MgCa2TeO6 in Fm-3m
functional: GGA-PBE
volumetric mass density: 4.457 g/cc
average distance from each atom to its closest neighbor: 2.103 Å
cell parameter a: 7.878 Å
average nearest-neighbor distance at the 12-coordinate Ca site: 2.786 Å

Ta3WC4 in P2/m
functional: r²SCAN
volumetric mass density: 14.68 g/cc
average distance from each atom to its closest neighbor: 2.218 Å

Sn4Pb4C5Ge3 in P3m1
functional: rev-vdW-DF2
volumetric mass density: 7.521 g/cc
average distance from each atom to its closest neighbor: 2.434 Å
cell parameter a: 3.603 Å
c-axis length: 31.07 Å
mean first-shell distance at the Pb site: 2.268 Å

Hf3MoSi4 in Pm
functional: GGA-PBE
volumetric mass density: 9.341 g/cc
average distance from each atom to its closest neighbor: 2.567 Å
cell parameter a: 5.145 Å
b-axis length: 3.862 Å
c-axis length: 6.656 Å
conventional unit cell angle β: 91.24 degrees

InAlS3 in P63/mmc
functional: GGA-PBEsol
volumetric mass density: 3.872 g/cc
average distance from each atom to its closest neighbor: 2.415 Å
cell parameter a: 3.937 Å
c-axis length: 15.21 Å
mean first-shell distance at the S site: 2.340 Å

TiTa3Co8 in P-4m2
functional: GGA-PBEsol
volumetric mass density: 12.19 g/cc
average distance from each atom to its closest neighbor: 2.464 Å
cell parameter a: 4.678 Å
c-axis length: 6.616 Å
average nearest-neighbor distance at the 16-coordinate Ta site: 2.775 Å

Sn2N2S in P63/mmc
functional: GGA-PBEsol
volumetric mass density: 6.632 g/cc
average distance from each atom to its closest neighbor: 2.267 Å
cell parameter a: 3.558 Å
c-axis length: 13.59 Å
average nearest-neighbor distance at the 4-coordinate Sn site: 2.182 Å

lanthanum oxide iodide (LaOI) in P4/nmm
functional: GGA-PBEsol
volumetric mass density: 6.019 g/cc
average distance from each atom to its closest neighbor: 2.731 Å
cell parameter a: 4.113 Å
c-axis length: 9.192 Å
average nearest-neighbor distance at the 13-coordinate I site: 3.779 Å
measured: a = 4.144, c = 9.126 Å